## TlGaTeSe in Amm2
PBEsol results
calculated energy band gap: 0.30 eV

## hexagonal GST-147
rev-vdW-DF2 results
remark: without LO-TO splitting
ω$_{max}$(Γ): 163 1/cm

## MgGa$_2$GeN$_4$ in I$\bar{4}$, (110) plane strained biaxially by -1.5%
PBEsol results
remark: without LO-TO splitting
ω$_{max}$(Γ): 714 1/cm

## FeB-type titanium monosilicide
PBEsol results
N(E) within ~0.4 eV of E$_F$: 0.400 states/eV per atom

## Al$_2$AsSb in Pmn2$_1$, lattice fixed to that of Ga$_2$AsSb
PBEsol results
Debye characteristic temperature from elastic data: 322.9 K

## LiMoN$_2$ in R3m, (10$\bar{1}$0) plane strained biaxially by -1%
SevenNet-l3i5 (machine-learned potential) results
mean atomic volume: 9.7 Å3/atom

## HfTi$_3$Si$_3$Ge in Pm, (010) plane strained biaxially by -0.8%
PET-OMAD-S (machine-learned potential) results
strain energy: 1.630 meV atom⁻¹
direction-averaged in-plane stress σ$_{ip}$ (positive for tension): -2.097 GPa

## AgMgAuSn in F-43m, at 3 GPa
PBE results
N(E) within ~0.2 eV of E$_F$: 0.297 states/eV per atom
average band velocity magnitude at E$_F$: 8.785 10⁵ m/s

## lithium iridate (Li$_2$IrO$_3$) in C2/m, +3% axial strain in the [001] direction
HSE06@PBE results
largest local magnetic moment (spin contribution): 0.559 Bohr magnetons
measured: Li2IrO3 (Fddd): ordered moment 0.47 μB (for Ir, for a moment that rotates on an ellipse, at 5.6 K, by neutron diffraction, on a powder)

## TaWIr$_3$Cu in R3m
LDA results
mean atomic volume: 14.6 Å3/atom

## Cu2InGaO4 in P-3m1, +0.5% uniaxial strain along [0001]
PBEsol results
average lateral strain: -0.197 %

## KLi6BiO6 in R-3m, +0.5% uniaxial strain along [1-100]
PBEsol results
electron effective mass: 0.49 m_e